| Formula | Symmetry | Case | Functional | Remark | Result | observed |
|---|---|---|---|---|---|---|
| ordered Sc0.5Al0.5N | P4/mmm, tetragonal | - | r2SCAN | - | B_0 232 GPa | - |
| lanthanum niobate | P-4m2, tetragonal | - | PBE | - | volume 12.9 Å³/atom | LaNbO4 (C2/c): volume = 13.95 Å³/atom (diffraction) |
| NbO6ScSr2 | P4/mmm, tetragonal | - | PBEsol | doubtful | average electron effective mass 0.42 m_e | - |
| rocksalt yttrium nitride | - | +1.6% uniaxial strain along [110], other dimensions held | PET-OMat-S+D3(BJ) (machine-learned potential) | without LO-TO splitting | highest phonon wavenumber at q = 0 (without LO–TO splitting) 200 cm^-1 | - |
| InCuOTe | Pmm2 | at 2 GPa | r2SCAN | - | theoretical band gap 0.00 eV | - |
| CoO8V3Zn2 | Cmc21, orthorhombic | - | PBE+U | - | net spin moment 0.14 Bohr magnetons per atom | - |
| BLiO4Si | I-4, tetragonal | - | SevenNet-l3i5+D3(BJ) (machine-learned potential) | - | E_form -2.63 eV per atom | - |
| Ge5O6Sn | - | two-dimensional (2D) nanosheet | HSE06@PBE | doubtful | IP 6.13 eV | - |